Simulation summary

Crystal	Space group	System	Functional	Remark	Result	experiment
Fe3Ru4Si	I4/mmm, #139	-	PBEsol	-	calculated band gap 0.00 eV	-
KMg4PAs2	P4/mmm, #123	at p = 1 GPa	HSE06	-	lattice constant a 4.357 Å; lattice constant c 10.11 Å; density 2.746 g/cm³; mean distance to the nearest neighbour 2.738 Å; shortest distance from Mg to its first shell of neighbours 2.582 Å; longest distance from Mg to its first shell of neighbours 2.714 Å	-
Al8As3Sb5	R3m	-	OFR2	-	hole mass (harmonic mean over directions) 0.243 m_e	-
Cs2PdO2	Immm, #71	-	r2SCAN	-	hole mass (harmonic mean over directions) 1.521 m_e	-
BiPTe2S4	P1, #1	-	PBEsol	-	volume 27.3 Å³/atom	-
Y2Ni3InGe4	P-4m2, #115	-	MACE-MPA-0 (machine-learned potential)	without LO-TO splitting	highest zone-center phonon 280 cm-1	-
Sr4CaSnS6	C2/m, #12	-	PBEsol	-	onset of strong absorption (10 per μm) 2.964 eV; reflectance at 589 nm 23.14 %; refractive index at 589 nm 2.854; extinction coefficient at 589 nm 0.003; refractive index at 193 nm 1.877; extinction coefficient at 193 nm 1.542	-
SrCrO2	P4/mmm, #123	+2% (100) biaxial strain, out-of-plane dimension fixed	optPBE-vdW	-	magnetic moment 0.00 μB/atom	-
Sn4SbAs2	Ama2, #40	-	PBEsol	-	density of states within about 0.4 eV of the Fermi level 0.413 states/eV per atom; energy relative to the I-42m order 22.63 meV/atom	-
LaZnGe	P6_3/mmc, #194	-	OFR2	-	formation energy -0.78 eV/atom	-
C32H22CuN8O4S4	P1, #1	at p = 4 GPa	PBEsol+D3(BJ)	-	magnetic moment 0.01 μB/atom	-
SrCa3Pt2Pd	R-3m, #166	R-3m chemical order, 50% hetero-pairs	HSE06	doubtful: it includes the strain energy of another functional's geometry	energy relative to the R3m order with 50% unlike pairs 0.262 meV/atom	-
ScMnPt2	P4/mmm, #123	-3.6% biaxial strain parallel to (001)	TM	-	density of states within about 0.2 eV of the Fermi level 0.397 states/eV per atom; mean Fermi velocity 4.833 10⁵ m/s; spin polarisation near the Fermi level -66.83 %; largest spin moment on one atom 3.524 μB	-
Sc3Ru2Pt	P4/mmm, #123	-	PBEsol	-	formation energy -0.80 eV/atom	-
BaPdPt2O6	Cmmm	-	MACE-MPA-0 (machine-learned potential)	without LO-TO splitting	highest zone-center phonon 562 cm-1	-
IrCoRhAl4	Amm2, #38	+2% biaxial strain parallel to (001)	r2SCAN	-	longest distance from Al to its first shell of neighbours 3.130 Å; strain normal to the (001) plane -1.193 %	-
ZnMnSi	P4/nmm, #129	-	SevenNet-0 (machine-learned potential)	not the ground state	shear modulus (Hill average) 19.62 GPa; Young's modulus (Hill average) 55.11 GPa; elastic constant C11 117.9 GPa; elastic constant C12 59.71 GPa; elastic constant C13 91.97 GPa; elastic constant C33 204.1 GPa	-
MgHg4Zn2Te7	Imm2, #44	-	SG4	doubtful: the gap is so narrow that the bands may be crossed or inverted	calculated band gap 0.07 eV	-
Mg4HgPbSe4Te2	Cm, #8	+3% (010) biaxial strain, out-of-plane dimension fixed	CHGNet 0.3.0 (machine-learned potential)	-	energy relative to the unstrained cell 11.28 meV/atom; mean in-plane stress, positive in tension 1.926 GPa	-
Cs2HfF4Cl2	C2/m, #12	-	LDA	doubtful: it relaxed to a cell whose proportions differ from the given one's by over 8%	lowest optical phonon at the zone centre (negative if imaginary) 36.51 cm⁻¹	-
β-silicon nitride	P6_3/m, #176	-	PBEsol	-	lattice constant a 7.627 Å; lattice constant c 2.911 Å; density 3.177 g/cm³; mean distance to the nearest neighbour 1.737 Å; shortest distance from N to its first shell of neighbours 1.734 Å; longest distance from N to its first shell of neighbours 1.741 Å	a = 7.604, c = 2.908 Å (β, hexagonal), density = 3.1 g/cm³ (β, ceramic, hot-pressed)
C10H7I2NO3S	P-1, #2	-	r2SCAN+D3(BJ)	-	formation energy -0.24 eV/atom	-
CaPdCl6	R-3m, #166	-	r2SCAN+D3(BJ)	doubtful	electron effective mass 0.34 m_e	-
NaPrRuH6	F-43m	-	r2SCAN+SOC	-	magnetic moment 0.22 μB/atom	-
P4SO6	P2_1/c, #14	at p = 2 GPa	HSE06+D3(BJ)	-	volume 14.0 Å³/atom	-
KCd2Hg2Sb3	R-3m	on the lattice of KCd2Hg2As3	r2SCAN	-	mean distance to the nearest neighbour 2.848 Å; mean distance from the Sb site to its first shell of neighbours 2.814 Å	-
Mg2SiSe4	Fd-3m, #227	-	PBEsol	-	longitudinal speed of sound in a polycrystal 4.950 km/s; transverse speed of sound in a polycrystal 2.643 km/s; elastic Debye temperature 313.8 K	-
barium ruthenate (BaRuO3)	P2_1/m, #11	using the SrRuO3 cell parameters	HSE06	-	calculated band gap 1.46 eV	-
VFeCoPt	Pmmm, #47	-	LDA	doubtful	calculated band gap 0.00 eV	-
YZnPTe	R-3m, #166	-	HSE06+D3(BJ)	-	calculated band gap 0.59 eV	-
Ta3Sn	Pm-3n, #223	ε_[111] = +2%, uniaxial	PET-OMat-S (machine-learned potential)	-	volume 18.9 Å³/atom	unstrained Ta3Sn (Pm-3n): volume = 18.36 Å³/atom (diffraction)
PdCu8	I4/mmm	+1.2% uniaxial strain along [001]	PET-OMAD-S (machine-learned potential)	-	volume 11.7 Å³/atom	-